First-principles data

Task: estimate the GGA-PBEsol result for Mo5Ru3Ni2 (Cm).
Answer: ΔEf 0.10 eV atom⁻¹

Task: estimate the MACE-MPA-0+D3(BJ) (machine-learned potential) result for Li₄H₁₆As₃PC₄O₁₂ (#1).
Answer: ΔEf -1.16 eV atom⁻¹

Q: What does WC give for LaMoN3 (Ama2)?
A: The ΔEf is -1.24 eV atom⁻¹.

Q: What does SevenNet-0 (machine-learned potential) give for Ag₂Zn₅Al (#139) (starting from the I4mm structure)?
A: The ΔEf is -0.06 eV atom⁻¹.

Q: What does SevenNet-l3i5+D3(BJ) (machine-learned potential) give for Sr2AgO2I (R-3m)?
A: The ΔEf is -1.99 eV atom⁻¹.

Task: estimate the GGA-PBEsol result for MgZn₅Se₆ (#189).
Answer: ΔEf -0.59 eV atom⁻¹

Task: estimate the HSE06 result for CaTl₂Bi₂ (#194).
Answer: ΔEf -0.24 eV atom⁻¹

Task: estimate the AM05 result for Mn₃Al₅ (#65) (remark: doubtful: it includes the strain energy of another functional's geometry).
Answer: ΔEf -0.20 eV atom⁻¹

Task: estimate the GGA-PBEsol result for TiO₂ (#180) (initial structure: P6222).
Answer: ΔEf -2.98 eV atom⁻¹
When TiO2 (rutile, P42/mnm) is measured, the formation enthalpy is -944.6 kJ/mol (298.15 K).

Q: What does GGA-PBEsol give for La₂OsRu₂Ni (#12)?
A: The ΔEf is -0.18 eV atom⁻¹.

Task: estimate the GGA-PBEsol result for C₈H₆N₂O₂Se₄ (#2) (remark: doubtful: it includes the strain energy of another functional's geometry).
Answer: ΔEf -0.07 eV atom⁻¹

Task: estimate the MACE-MPA-0 (machine-learned potential) result for Cu₄Zn₂SiGeS₄Te₄ (#38).
Answer: ΔEf -0.31 eV atom⁻¹

Task: estimate the TPSS result for Ba2LaSbO6 (P4/mmm) (remark: doubtful: it includes the strain energy of another functional's geometry).
Answer: ΔEf -2.44 eV atom⁻¹

Q: What does PET-OMat-S (machine-learned potential) give for Pt₅Ge (#65)?
A: The ΔEf is -0.15 eV atom⁻¹.

Q: What does r²SCAN+rVV10 give for ZnCoSe₂ (#115) (remark: not the ground state)?
A: The ΔEf is -0.36 eV atom⁻¹.

Task: estimate the SCAN+rVV10 result for SrFeSn₃ (#107) (remark: doubtful: it includes the strain energy of another functional's geometry).
Answer: ΔEf -0.28 eV atom⁻¹

Task: estimate the r²SCAN result for Mg₃TiRh₄ (#123).
Answer: ΔEf -0.70 eV atom⁻¹

Task: estimate the LDA result for Ir₃Te₂ (#155).
Answer: ΔEf 0.47 eV atom⁻¹

Q: What does r²SCAN give for Co3CuInBi (P3m1) (remark: doubtful)?
A: The ΔEf is 0.40 eV atom⁻¹.

Q: What does r²SCAN give for Pd₂CuAl₄ (#166)?
A: The ΔEf is -0.62 eV atom⁻¹.

Q: What does MACE-MPA-0 (machine-learned potential) give for In3GaP2Sb2 (Amm2)?
A: The ΔEf is -0.15 eV atom⁻¹.

Q: What does PET-MAD-S 1.6 (machine-learned potential) give for BaCdAg₂Te₂F₂ (#99)?
A: The ΔEf is -1.57 eV atom⁻¹.

Task: estimate the HSE06 result for V2AlC (R3m) (remark: doubtful: it includes the strain energy of another functional's geometry).
Answer: ΔEf -0.64 eV atom⁻¹
When V2AlC (P63/mmc) is measured, the formation enthalpy is -188 kJ/mol (give or take 0.037, at 298 K, from a reaction's equilibrium temperature).

Q: What does HSE06 give for VZnCd₂Al₃ (#12) (remark: doubtful: it includes the strain energy of another functional's geometry)?
A: The ΔEf is 0.01 eV atom⁻¹.